[r2SCAN] YScCu2Ga2 (P-3m1, No. 164), at 3 GPa: lattice constant a = 4.225 Å, c-axis length = 6.695 Å, theoretical density = 6.425 g/cm3, average nearest-neighbor distance ⟨dNN⟩ = 2.610 Å, d_min(Ga–first shell) = 2.440 Å, longest Ga bond length in the first coordination shell = 2.440 Å
[r2SCAN] ordered In0.5Ga0.5P0.5As0.5 (Pm, No. 6) (remark: without LO-TO splitting): highest phonon wavenumber at q = 0 (without LO–TO splitting) = 328 cm-1
[HSE06] Nb4Ru (R-3m, No. 166): B0 = 218 GPa
[PBEsol] ordered In0.2Al0.8N (Imm2, No. 44), -3% biaxial strain in the (001) plane (remark: without LO-TO splitting): highest phonon wavenumber at q = 0 (without LO–TO splitting) = 803 cm-1
[PET-OMat-S+D3(BJ) (machine-learned potential)] CdO (R3m, No. 160), +1% uniaxial strain along [0001]: volume per atom = 16.7 Å³ per atom; vs expt.: unstrained CdO (Fm-3m): volume = 12.95 Å³/atom (diffraction)
[PET-OMat-S+D3(BJ) (machine-learned potential)] AgGaGeSeS3 (P1): G_VRH = 18.26 GPa, Young's modulus (Voigt–Reuss–Hill average) = 47.27 GPa, Poisson's ratio (Voigt–Reuss–Hill average) = 0.294, polycrystalline longitudinal sound velocity = 3.766 km/s, aggregate shear-wave velocity VS = 2.033 km/s, Debye temperature from elastic constants = 238.1 K
[PBEsol] Rb2MnI4 (I4/mmm, No. 139): reciprocal of the direction-averaged inverse hole effective mass = 0.955 mₑ, G_VRH = 5.47 GPa, Young's modulus (Voigt–Reuss–Hill average) = 14.61 GPa, frequency of the highest optical mode at Γ in the computed cell = 150.1 cm-1, maximum local spin moment = 4.349 μB, Poisson's ratio (Voigt–Reuss–Hill average) = 0.335
[r²SCAN+D3(BJ)-ATM] CaMgZn2Al (I-4m2, No. 119), -0.75% biaxial strain in the (001) plane: density of electronic states g(E) within roughly 0.2 eV on either side of the Fermi level = 0.461 states/eV per atom, E_strain = 0.648 meV atom⁻¹, mean in-plane stress (negative in compression) = -0.713 GPa